Eu3SnZnTe5 (R3m), at 1 GPa / r2SCAN / computed band gap: 0.00 eV
Rb$_4$Te$_3$Se (#6), +1.5% (001) biaxial strain / M08-HX / computed band gap: 3.89 eV
Mg$_2$Zn$_3$SSe$_4$ (#160) / r2SCAN / computed band gap: 2.17 eV
C$_{11}$H$_{12}$FIN$_4$O$_3$ (#1) / optB86b-vdW / computed band gap: 2.94 eV
Pb$_4$Sn$_2$STe$_5$ (#156) / WC / computed band gap: 0.25 eV
Mg$_6$MnAs$_2$ (#189), -1.5% [0001] uniaxial strain / HSE06 / computed band gap: 0.00 eV
C$_2$H$_6$N$_4$Se$_2$ (#14), +1.5% (001) biaxial strain / HLE17 / computed band gap: 1.40 eV
Ru$_2$NiAl (#123) / HSE06 / computed band gap: 0.00 eV
VRuCoPd (#47) / HSE06 / computed band gap: 0.00 eV
Nb$_3$MnSi$_2$Sn$_2$ (#187), in the Nb$_3$TiSi$_2$Sn$_2$ lattice / HSEsol / computed band gap: 0.00 eV
TaZnGa$_2$ (#123) / r2SCAN / computed band gap: 0.00 eV
Ti$_2$Nb$_2$C$_3$ (#166) / optB86b-vdW / computed band gap: 0.00 eV
Ag8Ni (I4/mmm), +3% biaxial strain in the (001) plane / HSE06 / computed band gap: 0.00 eV
GdNi$_5$ (#191) / PBEsol / computed band gap: 0.00 eV
SnSi$_3$ (#115) / PBEsol / computed band gap: 0.00 eV
Ag3PS4 (I-42m) / HSE12s / computed band gap: 2.34 eV; vs experiment: Ag3PS4 (Pmn21): band gap = 2.43 eV (powder, diffuse reflectance)